| Formula | Space group | Method | Result | measured |
|---|---|---|---|---|
| Mo$_3$Al | Immm | MACE-MPA-0 (machine-learned potential) | shear modulus (Hill average) 84.82 GPa; Young's modulus (Hill average) 227.7 GPa; Poisson's ratio (Hill average) 0.342; longitudinal speed of sound in a polycrystal 6.461 km/s; transverse speed of sound in a polycrystal 3.167 km/s; elastic Debye temperature 425.1 K | - |
| MnSnAl | P4$_2$/mmc | SevenNet-l3i5 (machine-learned potential) | shear modulus (Hill average) 35.83 GPa; Young's modulus (Hill average) 93.17 GPa; elastic constant C11 151.5 GPa; elastic constant C12 31.88 GPa; elastic constant C13 45.52 GPa; elastic constant C33 151.1 GPa | - |
| Al$_3$BSb$_3$As | Amm2 | SevenNet-0 (machine-learned potential) | shear modulus (Hill average) 22.22 GPa; Young's modulus (Hill average) 59.79 GPa; highest zone-centre vibration of the computed cell 518.2 cm⁻¹; energy of mixing from Al3BSb4 and Al3BAs4 in the Amm2 structure -45.24 meV/atom; Poisson's ratio (Hill average) 0.345; Vickers hardness (empirical estimate) 3.355 GPa | - |
| Ti$_6$GaN | R-3 | MACE-MPA-0 (machine-learned potential) | shear modulus (Hill average) 42.55 GPa; Young's modulus (Hill average) 114.3 GPa; elastic constant C11 203.9 GPa; elastic constant C12 93.24 GPa; elastic constant C13 70.58 GPa; elastic constant C33 220.0 GPa | - |
| ordered AlP$_{0.8}$As$_{0.2}$ | I-4m2 | GFN1-xTB (tight binding) | shear modulus (Hill average) 36.15 GPa; Young's modulus (Hill average) 92.35 GPa; elastic constant C11 125.2 GPa; elastic constant C12 28.80 GPa; elastic constant C13 53.38 GPa; elastic constant C33 100.7 GPa | - |
| Ba$_2$ZnGe | Amm2 | GGA-PBEsol | shear modulus (Hill average) 12.50 GPa; Young's modulus (Hill average) 32.17 GPa; Poisson's ratio (Hill average) 0.287; longitudinal speed of sound in a polycrystal 2.814 km/s; transverse speed of sound in a polycrystal 1.538 km/s; elastic Debye temperature 160.1 K | - |
| SrCdSSe | R3m | PET-OMat-S+D3(BJ) (machine-learned potential) | shear modulus (Hill average) 22.37 GPa; Young's modulus (Hill average) 59.49 GPa; elastic constant C11 88.62 GPa; elastic constant C12 49.22 GPa; elastic constant C13 41.32 GPa; elastic constant C33 83.91 GPa | - |
| Mg6GaSn | P4/mmm | SevenNet-l3i5 (machine-learned potential) | shear modulus (Hill average) 8.38 GPa; Young's modulus (Hill average) 23.59 GPa; elastic constant C11 57.80 GPa; elastic constant C12 35.18 GPa; elastic constant C13 34.75 GPa; elastic constant C33 57.29 GPa | - |
| Na$_3$AgBr$_3$I | Pm-3m | GGA-PBEsol | shear modulus (Hill average) 11.63 GPa; Young's modulus (Hill average) 30.39 GPa; elastic constant C11 50.69 GPa; elastic constant C12 14.02 GPa; elastic constant C44 8.50 GPa; highest zone-centre vibration of the computed cell 208.4 cm⁻¹ | - |
| tetragonal zircon BiVO4 | I41/amd | GGA-PBEsol | shear modulus (Hill average) 37.12 GPa; Young's modulus (Hill average) 101.1 GPa; elastic constant C11 202.0 GPa; elastic constant C12 44.91 GPa; elastic constant C13 89.16 GPa | - |
| BaCaCu2P2 | P-3m1 | HSE | shear modulus (Hill average) 48.34 GPa; Young's modulus (Hill average) 117.1 GPa; elastic constant C11 155.3 GPa; elastic constant C12 33.93 GPa; elastic constant C13 34.58 GPa; elastic constant C33 101.8 GPa | - |
| HfCuGa$_5$ | P4/mmm | PET-OMat-S (machine-learned potential) | shear modulus (Hill average) 28.42 GPa; Young's modulus (Hill average) 76.67 GPa; elastic constant C11 122.2 GPa; elastic constant C12 45.92 GPa; elastic constant C13 75.37 GPa; elastic constant C33 138.3 GPa | - |
| LaCu$_4$Ga | Cmmm | PET-OMAD-S (machine-learned potential) | shear modulus (Hill average) 29.05 GPa; Young's modulus (Hill average) 79.20 GPa; Poisson's ratio (Hill average) 0.363; longitudinal speed of sound in a polycrystal 4.079 km/s; transverse speed of sound in a polycrystal 1.890 km/s; elastic Debye temperature 252.9 K | - |
| fcc metallic lead | - | PET-OMAD-S (machine-learned potential) | shear modulus (Hill average) 8.08 GPa; Young's modulus (Hill average) 22.66 GPa; elastic constant C11 44.44 GPa; elastic constant C12 36.13 GPa; elastic constant C44 12.57 GPa; Poisson's ratio (Hill average) 0.403 | shear modulus = 11.26 GPa (single crystal, 0 K, Hill average of ultrasonic pulse-echo single-crystal constants), Young's modulus = 16 GPa (thin rod), C11 = 49.66 GPa (fcc, single crystal, 296 K), C12 = 42.31 GPa (fcc, single crystal, 296 K), C44 = 14.98 GPa (fcc, single crystal, 296 K, adiabatic), Poisson's ratio = 0.45 (fcc) |
| LaCo$_2$BGe | I4mm | MACE-MPA-0 (machine-learned potential) | shear modulus (Hill average) 49.52 GPa; Young's modulus (Hill average) 127.5 GPa; elastic constant C11 180.7 GPa; elastic constant C12 44.48 GPa; elastic constant C13 79.43 GPa; elastic constant C33 130.4 GPa | - |
| BaAlGaTe4 | P-42m | PET-OMAD-S (machine-learned potential) | shear modulus (Hill average) 13.89 GPa; Young's modulus (Hill average) 34.90 GPa; highest zone-centre vibration of the computed cell 317.7 cm⁻¹; energy of mixing from BaAl2Te4 and BaGa2Te4 in the P4/nbm structure 0.470 meV/atom; Poisson's ratio (Hill average) 0.257; longitudinal speed of sound in a polycrystal 2.847 km/s | - |
| B$_4$P$_2$AsSb | R3m | PET-OMat-S (machine-learned potential) | shear modulus (Hill average) 112.1 GPa; Young's modulus (Hill average) 260.7 GPa; elastic constant C11 282.3 GPa; elastic constant C12 55.28 GPa; elastic constant C13 43.22 GPa; elastic constant C33 314.2 GPa | - |
| Ba$_2$SF$_2$ | P-3m1 | PET-MAD-S 1.6+D3(BJ) (machine-learned potential) | shear modulus (Hill average) 27.74 GPa; Young's modulus (Hill average) 71.06 GPa; elastic constant C11 88.34 GPa; elastic constant C12 34.54 GPa; elastic constant C13 36.45 GPa; elastic constant C33 95.37 GPa | - |
| Y$_2$Cu$_2$In | Immm | PET-OMat-S (machine-learned potential) | shear modulus (Hill average) 30.48 GPa; Young's modulus (Hill average) 80.14 GPa; Poisson's ratio (Hill average) 0.315; longitudinal speed of sound in a polycrystal 4.149 km/s; transverse speed of sound in a polycrystal 2.158 km/s; elastic Debye temperature 259.4 K | - |
| MnMg3Se4 | P-42m | MACE-MPA-0 (machine-learned potential) | shear modulus (Hill average) 16.28 GPa; Young's modulus (Hill average) 43.83 GPa; highest zone-centre vibration of the computed cell 300.1 cm⁻¹; Poisson's ratio (Hill average) 0.346; longitudinal speed of sound in a polycrystal 4.492 km/s; transverse speed of sound in a polycrystal 2.180 km/s | - |
| CaHgO$_2$ | R-3m | GGA-PBEsol | shear modulus (Hill average) 17.54 GPa; Young's modulus (Hill average) 48.83 GPa; elastic constant C11 95.11 GPa; elastic constant C12 38.64 GPa; elastic constant C13 57.03 GPa | - |
| Ru$_3$As$_7$P$_5$ | P1 | GGA-PBEsol | shear modulus (Hill average) 86.82 GPa; Young's modulus (Hill average) 214.5 GPa; highest zone-centre vibration of the computed cell 423.6 cm⁻¹; energy of mixing from RuP4 and RuAs4 in the P-1 structure 32.86 meV/atom; Poisson's ratio (Hill average) 0.235; longitudinal speed of sound in a polycrystal 6.318 km/s | - |
| KCoTe$_2$ | R3m | DFT-LDA | shear modulus (Hill average) 28.86 GPa; Young's modulus (Hill average) 72.50 GPa; elastic constant C11 108.4 GPa; elastic constant C12 35.13 GPa; elastic constant C13 25.74 GPa; elastic constant C33 69.08 GPa | - |
| ordered GaP$_{0.2}$As$_{0.6}$Sb$_{0.2}$ | Imm2 | PET-MAD-S 1.6+D3(BJ) (machine-learned potential) | shear modulus (Hill average) 40.36 GPa; Young's modulus (Hill average) 100.2 GPa; Poisson's ratio (Hill average) 0.242; Vickers hardness (empirical estimate) 6.094 GPa; longitudinal speed of sound in a polycrystal 4.759 km/s; transverse speed of sound in a polycrystal 2.777 km/s | - |